Calculated properties

Compound	Space group	System	Method	Remark	Result	lab value
electron-attachment-induced fragmentation of vapor-phase RuO2H2 into Ru(O)H2⁻ and neutral O	-	-	PBE0-D3(BJ)//ωB97X-D3(BJ)	not checked against measurements	Eth (thermochemical, 0 K) 3.55 eV	-
elementary step AlI3* → AlI2* + I* on the Al-terminated (110) surface of γ-TiAl	-	-	RPBE//rev-vdW-DF2	it probably has a faster way to split; no saddle was found on the path; a reactant or product has no intact minimum	E_max(proposed path) − E(gas-phase reactant) -1.31 eV	-
amorphous SiO2 surface bearing 4.1 OH groups per nm²	-	reaction O-H* + HfCp(NMe2)3 → O-Hf(C5H5)(NMe2)2* + HNMe2 (HfCp(NMe2)3 = (cyclopentadienyl)tris(dimethylamido)hafnium) at a full inhibitor layer of butyl(dimethylamino)dimethylsilane (bound by SiMe2(nBu)(NMe2) + H* → SiC6H15* + C2H7N; 2.1 per nm²), less one molecule per cell,, surface cell area 1.45 nm², p = 10 Pa	transition-state theory on ωB97M-V//r2SCAN+rVV10	not checked against measurements; an unconfirmed saddle; one patch of a glass that a learned potential made; the slab has a lower form; with estimated vibrations	log10 of the site-normalized net reaction rate in s⁻¹ at 150 °C, with competing channels neglected 4.1; log10 of the site-normalized net reaction rate in s⁻¹ at 250 °C, with competing channels neglected 4.0; log10 of the site-normalized net reaction rate in s⁻¹ at 350 °C, with competing channels neglected 3.5	-
decomposition of surface-bound Ti(C2H4)(CH3)Cl2 to surface-bound Ti(CH3)Cl2 and C2H4 on aluminum-terminated Al3Ti(110)	-	-	harmonic transition-state theory on r2SCAN+rVV10//rev-vdW-DF2	the same calculation in rev-vdW-DF2 missed its lab check on barriers; may include the slab's own magnetism	log10(k_rev/s⁻¹) at 300 °C, per site at unit coverages 10.9	-
gas-phase reaction ZrI4 + H2O → ZrI3(OH) + HI	-	-	transition-state theory on CCSD(T)//PBE0-D3(BJ)	not checked against measurements; the barrier from the reactants' complex may be much higher	log10 of the reaction frequency per molecule (s⁻¹) in 100 Pa of co-reactant at 200 °C 0.0; log10 of the reaction frequency per molecule (s⁻¹) in 100 Pa of co-reactant at 300 °C 0.6; log10 of the reaction frequency per molecule (s⁻¹) in 100 Pa of co-reactant at 400 °C 1.1	-
amorphous WO3 with 4.1 OH per nm² (a model of tungsten's native oxide)	-	reaction O-[C4H13NSi]* + MoO2Cl2 → O-MoOCl2(O[C4H13NSi])* at a full inhibitor layer of bis(dimethylamino)dimethylsilane (bound by SiMe2(NMe2)2 + 2 H* → SiC4H13N* + C2H7N; 2.0 per nm²), less one molecule per cell,, 1.46 nm² cell, gas at 10 Pa	transition-state theory on r2SCAN+rVV10	not checked against measurements; one patch of a glass that a learned potential made; the product can fall back, so it assumes a further step that takes 1 s; with estimated vibrations	log10 of the site-normalized net reaction rate in s⁻¹ at 250 °C, with competing channels neglected -11.3; log10 of the site-normalized net reaction rate in s⁻¹ at 400 °C, with competing channels neglected -11.7; log10 of the site-normalized net reaction rate in s⁻¹ at 550 °C, with competing channels neglected -12.1	-
Ta2V3Si	P6_3/mmc, #194	geometry optimized at the r²SCAN level	DFT (r2SCAN)	-	ballistic-limit conductance per cross-sectional area, current crossing the (0001) plane 0.698 ×10¹⁵ S/m²; ballistic-limit conductance per cross-sectional area, current crossing the (10-10) plane 0.525 ×10¹⁵ S/m²; ballistic-limit conductance per cross-sectional area, current crossing the (11-20) plane 0.537 ×10¹⁵ S/m²; ballistic-limit conductance per cross-sectional area, current crossing the (10-11) plane 0.590 ×10¹⁵ S/m²	-
Ni(Me-amd) adsorbed on Al/Ni-terminated NiAl(110) precovered with 5.3 Al(CH3) per nm²	-	0.94 nm² cell, Me-amd: N,N'-dimethylacetamidinate	r2SCAN+rVV10//rev-vdW-DF2	the same calculation in rev-vdW-DF2 missed its lab check on clean surfaces; an adsorbed state may be short-lived	formation energy (reference phases: Ni(s), CH4(g), NH3(g), H2(g)) 4.82 eV; shift in adsorption energy vs. the clean surface (positive if weaker) 0.24 eV	-
amorphous In-Ga-Zn-O (In:Ga:Zn = 1:1:2)	-	Zn atom (bonded to 4 O; 3.57 Å from the defect) at an O vacancy (charge 0; the missing O was bonded to 1 Ga and 2 Zn; nearest metals Ga at 1.5 Å, Zn at 1.6 Å, Zn at 2.0 Å, Zn at 3.5 Å and Zn at 3.6 Å)	HSE06 on r2SCAN geometries	such values missed their lab check; a learned potential made the glass	⁶⁷Zn NQCC (C_Q) -15.8 MHz	-
gas-phase negative ion formation via e⁻ + MoHCl4 → MoHCl3 + Cl⁻	-	-	r2SCAN-D4//ωB97X-D3(BJ)	not checked against measurements	Eth (thermochemical, 0 K) -1.05 eV	-
CsCl-type LiTl	-	geometry optimized at the r²SCAN level	r2SCAN + Boltzmann transport with a constant mean free path	this method missed its lab check; the bands' parts of the mean Hall coefficient nearly cancel, so unequal scattering could change even its sign	nH(295 K) from the magnitude of the mean Hall coefficient 56.4 ×10²² cm⁻³; Hall mobility per nanometre of carrier mean free path (T = 295 K) 0.128 cm² V⁻¹ s⁻¹	-
gaseous InMe2(NCO)	-	name: (isocyanato)dimethylindium	ωB97M-V without VV10//ωB97X-D3(BJ)	not checked against measurements	isotropic static electronic polarizability 12.2 Å³	-
amorphous InGaZnO4 of low density (5.24 g/cm³)	-	In atom (bonded to 6 O; to 5 O without the defect; 2.60 Å from the defect) at interstitial H (charge +1; as a hydroxyl; nearest metals Ga at 2.3 Å, Zn at 2.6 Å, In at 2.6 Å, Zn at 3.1 Å and Zn at 3.4 Å)	DFT (r2SCAN)	not checked against measurements; a learned potential made the glass; without the cell's charged background, about 0.2 eV higher per unit of positive charge; with the core hole its sign may differ	In 1s XPS binding energy shift (initial-state approximation) referenced to the mean of all In sites in the defect-free film -0.05 eV; In 1s binding energy shift without final-state effects, relative to the same atom in the absence of the defect 0.45 eV	-
Si(100)-(2×1), with one F on each dimer atom	-	etch step (*Si)2(*SiF)GeF + HF(g) → (*Si)(*SiF)GeF2 + *SiH (HF breaking the Ge-Si back bond; Ge in place of the reacting Si atom), 1.18 nm² cell	r2SCAN+rVV10	-	germanium-fluorine distance in the transition-state geometry, for the bond that forms 1.97 angstrom; silicon-hydrogen distance in the transition-state geometry, for the bond that forms 1.88 angstrom; r(F-H) at the TS, bond broken 1.11 angstrom; r(Ge-Si) at the TS, bond broken 2.94 angstrom; lower limit of the imaginary vibrational frequency at the transition state 660 cm^-1	-
Mg2Ni3Si Laves phase	-	-	DFT-PBEsol	-	length of lattice vector a 4.9417 angstrom; length of lattice vector c 10.9522 angstrom	a = 5.004, c = 11.089 Å
aluminum arsenide	F-43m, #216	silicon on an aluminum site at an antiphase domain boundary lying on (110), laterally displaced from the ideal structure, net charge +1 e (e > 0)	HSE06 on r2SCAN geometries	not checked against measurements; the reference site may not be converged	segregation energy at the site closest to the fault plane (negative = bound) -0.680 eV	-
K + Rh system (two neutral atoms in free space)	-	lowest electronic state found, relative to the separated-atom limit	scalar-relativistic PBE0	not checked against measurements	interatomic potential at 0.25 Å 9002.4 eV; interatomic potential at 0.3 Å 5994.9 eV; interatomic potential at 0.35 Å 4102.2 eV; interatomic potential at 0.4 Å 2851.7 eV; interatomic potential at 0.45 Å 2049.8 eV; interatomic potential at 0.5 Å 1512.5 eV	-
bare Mo(110)	-	C atom (in CH3Ga; bonded to 3 H and Ga) of reacted GaMe3 (split into CH3Ga (on Mo) and 2 × CH3 (on Mo)), coverage 0.89 per nm²	PBEsol ΔSCF on r2SCAN+rVV10 geometries	not checked against measurements; other products may be lower	shift in carbon 1s binding energy from that of carbon bonded to 3 H and Ga in trimethylgallium vapour, on adding the work function of the surface without the adsorbate -1.22 eV	-
breakdown of CHC(C)O already adsorbed on rhodium (211) into CCO* and CH*	-	-	harmonic transition-state theory on RPBE//rev-vdW-DF2	-	log₁₀ of the forward rate constant kf (s⁻¹) at 200 °C 2.3; log₁₀ of the forward rate constant kf (s⁻¹) at 300 °C 4.2; log₁₀ of the forward rate constant kf (s⁻¹) at 400 °C 5.6; log10(k_rev/s⁻¹) at 300 °C, per site at unit coverages 0.5	-
bare TiN(100)	-	reaction Ru(EtCp)2 → C14H17Ru* + H* (by C-H scission, on the surface's metal atoms; Ru(EtCp)2 = bis(ethylcyclopentadienyl)ruthenium) at a full inhibitor layer of hexamethyldisilazane (bound by SiMe3(NHSiMe3) → Si2C6H18N* + ½ H2; 1.7 per nm²), 1.78 nm² cell, gas at 10 Pa	transition-state theory on rev-vdW-DF2//r2SCAN+rVV10	not checked against measurements; its electronic state is in doubt; with estimated vibrations	kB T² d ln k/dT for the reaction from the adsorbed state at 250 °C 2.32 eV; log10 k_fwd (k_fwd in s⁻¹, adsorbed reactant) at 250 °C -8.8; lg(k_rev/s⁻¹), T = 250 °C 8.0; log10 of the reactive sticking probability at 250 °C -19.6	-
single Al atom on freestanding 1H-MoSe2 monolayer with two adjacent Se column vacancies (four Se atoms missing)	-	at its adsorption site	r2SCAN+rVV10	this method missed its lab check	vertical distance from the sheet midplane 1.38 angstrom	-
Pd	Fm-3m	interstitial S, under 1 bar of S2, if no compound forms	DFT (r2SCAN)	not checked against measurements; run without spin, though r2SCAN would give the crystal moments; beyond the dilute limit, so only a formal value	log10 of the equilibrium concentration of dissolved S in atoms per host atom at 100 °C 0.7; log10 of the equilibrium concentration of dissolved S in atoms per host atom at 400 °C -1.9	-
Si (Fd-3m) with Al on 0.463% of the Si sites (2.3×10²⁰ cm⁻³)	-	periodic array of neutral dopants, at the undoped r2SCAN lattice, no spin-orbit coupling	TASK on r2SCAN geometries	not checked against measurements	hole Fermi energy measured down from the top of the valence band 0.125 eV; depth of EF below the CB edge 1.114 eV	-
baddeleyite-type hafnia	-	Ir substituting for Hf, μ_tot(q = -1) = 0 μB, μ_tot(q = -2) = 1 μB	HISS	a lower electronic state was found; one charge is never the lowest (negative U); one vibration describes it poorly; from an extrapolated curve; such barriers missed their lab check, and real ones can be far lower	height of the crossing point above the initial-state minimum in the configuration coordinate diagram, electron capture at q = -1 0.27 eV; Marcus barrier for electron capture in charge state -1 0.20 eV	-